Computed values

lanthanum rhodium gallium germanide (LaRh2GaGe) (I4mm, tetragonal) / PET-OMAD-S (machine-learned potential) / bulk elastic modulus 111 GPa
Ti4WIn3 intermetallic (P4/mmm, tetragonal) / PET-OMat-S (machine-learned potential) / bulk elastic modulus 103 GPa
manganese rhodium germanide (Mn2RhGe) (P4/mmm, tetragonal) / GGA-PBEsol / bulk elastic modulus 202 GPa
francium zinc fluoride (Fr2ZnF4) (I4/mmm, tetragonal) / HSE06 / bulk elastic modulus 25 GPa
InAt3 (C2/m, monoclinic) / HSE06+D3(BJ) / bulk elastic modulus 17 GPa
Sc2InAlGaN5 (Cm, monoclinic) / PET-MAD-S 1.6 (machine-learned potential) / bulk elastic modulus 211 GPa
Rh6GaSn intermetallic (Cmmm, orthorhombic) / GGA-PBEsol / bulk elastic modulus 240 GPa
V5Pt (C2/m) / HSE06 / bulk elastic modulus 237 GPa
WRu2Ir intermetallic (P4/mmm, tetragonal) / GGA-PBEsol / bulk elastic modulus 357 GPa
GeSb2S4 (R-3m) / rVV10 / bulk elastic modulus 42 GPa
Ba5Mg intermetallic (P4/mmm, tetragonal) / PET-OMat-S (machine-learned potential) / bulk elastic modulus 9 GPa
sodium iridium telluride (NaIrTe2) (P-3m1, trigonal) / SG4 / bulk elastic modulus 50 GPa
Sr2LuAsO6 (Fm-3m, cubic) / MACE-MPA-0 (machine-learned potential) / bulk elastic modulus 146 GPa
calcium hafnium antimonide (CaHfSb) (P4/nmm, tetragonal) / PET-OMAD-S (machine-learned potential) / bulk elastic modulus 61 GPa
Al7As4Sb3 (R3m, rhombohedral) / PET-OMat-S+D3(BJ) (machine-learned potential) / bulk elastic modulus 63 GPa
MgSc2Sn (P4/mmm) / r²SCAN / bulk elastic modulus 67 GPa
K3PSe3S (Cm, monoclinic) / GGA-PBEsol / bulk elastic modulus 15 GPa
PdAu2Cu9 intermetallic (P-3m1, trigonal) / MACE-MPA-0 (machine-learned potential) / bulk elastic modulus 138 GPa
MgTa2O6 (Amm2) / GGA-PBEsol / bulk elastic modulus 59 GPa [experiment: MgTa2O6 (P42/mnm): bulk modulus = 205.8 GPa (powder, high-pressure synchrotron X-ray diffraction)]
Zr5GeTa2C2 (I4/mmm, tetragonal) / PET-MAD-S 1.6 (machine-learned potential) / bulk elastic modulus 142 GPa
Ba2CaSeO6 (Fm-3m, cubic) / PET-OMAD-S (machine-learned potential) / bulk elastic modulus 118 GPa
sodium calcium oxide (Na2CaO2) (P-3m1, trigonal) / GGA-PBEsol / bulk elastic modulus 66 GPa
Al3As2Sb (Cmc2_1, orthorhombic) / PET-OMAD-S (machine-learned potential) / bulk elastic modulus 61 GPa
strontium magnesium zinc germanide (SrMgZn2Ge2) (P-3m1, trigonal) / PET-OMAD-S (machine-learned potential) / bulk elastic modulus 55 GPa